Computed values

At the DFT-PBEsol level, AgZr [P4/mmm] shows a cell volume per atom of 19 Å³/atom. Measurements on AgZr (P4/nmm) find a volume of 19.85 Å³/atom (diffraction).
According to DFT-PBEsol, NbZrHf2O8 [Amm2] (+0.75% uniaxial strain along [100]) has a cell volume per atom of 11 Å³/atom.
According to DFT-HSE06, BaMn2Sb2 [I4/mmm] has a largest on-site spin moment of 4.185 μ_B. As measured, BaMn2Sb2 (I4/mmm) has an ordered moment of 3.83 μB (tetragonal ThCr2Si2-type, single crystal, for Mn, 6 K, single-crystal neutron diffraction).
At the SevenNet-0 (machine-learned potential) level, Ba2LaAg3O6 [P4/mmm] (+4.5% biaxial strain in the (110) plane, other dimensions held) shows an energy relative to the unstrained structure of 31.24 meV per atom and an average in-plane stress (tensile positive) of 5.560 GPa.
According to DFT-PBEsol, NbTa2PN2 [Pm] has a heat of formation of -1.0 eV per atom.
According to DFT-PBEsol, rock salt lead(II) telluride [Fm-3m] has a computed band gap E_g of 0.6 eV. When it is measured, the band gap is 0.29 eV (powder, diffuse reflectance).
According to DFT-r2SCAN, In2CrMnO6 [P21/c] has a largest on-site spin moment of 3.770 μ_B.
At the PET-MAD-S 1.6+D3(BJ) (machine-learned potential) level, ordered RuGe0.75Si0.25 [R3] shows a softest optical mode frequency at q = 0 (negative if unstable) of 110.8 cm^-1.